When HfNbTi2N2 (Pm) is calculated with DFT (PBEsol), the calculated band gap is 0.00 eV.
When cubic LaFeO3 (Pm-3m) is calculated with AM05, the calculated band gap is 0.00 eV.
We ran PBEsol+DMFT on β-molybdenum monoboride and found that its calculated band gap is 0.00 eV. When MoB (Cmcm) is measured, the band gap is 0 eV (β, metallic, no gap).
We ran r2SCAN meta-GGA on In₃PAs₂ (P3m1) and found that its calculated band gap is 0.33 eV. When In3PAs2 (alloy, F-43m) is measured, the band gap is 0.7 eV (0 K, transmission edge and photoluminescence).
When Ag₄Pt₂GaSi (P6̄m2) (keeping the Mg₄Pt₂GaSi lattice) is calculated with DFT (PBEsol), the calculated band gap is 0.00 eV.
When GeTe2 (Pbcn) is calculated with vdW-DF3-opt2, the calculated band gap is 0.00 eV. Measurements on GeTe2 (phase not stated) find an optical gap of 0.81 eV (film, annealed at 120 °C, partly crystallised, Tauc plot).
We ran DFT-LDA on TePI (P3m1) and found that its calculated band gap is 0.80 eV.
We ran HSE06 hybrid DFT on MoSiC2 (P63mc) and found that its calculated band gap is 0.00 eV.
We ran HISS on GaAlSb2 (P2/m) and found that its calculated band gap is 0.61 eV.
We ran DD-PBE0 on AsTeBr (P6₃mc) (keeping the AsSeBr lattice) and found that its calculated band gap is 0.78 eV.
We ran RS-DDH on SiSSe (C2/m) (at a pressure of 2 GPa) and found that its calculated band gap is 3.43 eV.
When Sc₂GaCu₃O₆ (C2/m) is calculated with PBEsol0, the calculated band gap is 4.18 eV.
When NaGeSb (P63mc) (+1% biaxial strain in the (0001) plane) is calculated with evGW0@r²SCAN, the calculated band gap is 0.47 eV.
When CdZn₂SSe₂ (Imm2) is calculated with PBE0, the calculated band gap is 2.74 eV.
We ran DFT-LDA on Li2NaTaS4 (P-42m) (+4.5% biaxial strain in the (001) plane, other dimensions held) and found that its calculated band gap is 3.08 eV.
When In₃GaAlN₅ (R3m) is calculated with vdW-DF3-opt2 (remark: doubtful: the gap is so narrow that the bands may be crossed or inverted), the calculated band gap is 0.12 eV.
When AgCu₂Pt (I4̄m2) is calculated with r²SCAN+SOC, the calculated band gap is 0.00 eV.
We ran r2SCAN meta-GGA on Ti₂CrMn₂Fe (C2/m) (keeping the Zr₂CrMn₂Fe lattice) (remark: doubtful) and found that its calculated band gap is 0.00 eV.
We ran HSE06 hybrid DFT on Au₄InPd₇ (P4̄3m) and found that its calculated band gap is 0.00 eV.
When Ba3SSe2 (P-3m1) is calculated with HSE06 hybrid DFT, the calculated band gap is 2.91 eV.
We ran r²SCAN0 on AlScGe2O7 (C2) and found that its calculated band gap is 7.08 eV.
We ran MN12-SX on Al4P3As (P-4m2) (-0.8% uniaxial strain along [100]) and found that its calculated band gap is 2.08 eV.
We ran HSE06 hybrid DFT on NbWMo₄ (P3m1) and found that its calculated band gap is 0.00 eV.
We ran HISS on geikielite (MgTiO3) (R-3) (+2% biaxial strain in the (11-20) plane) and found that its calculated band gap is 5.94 eV. Experimentally, unstrained MgTiO3 (geikielite, R-3) has a band gap of 3.7 eV.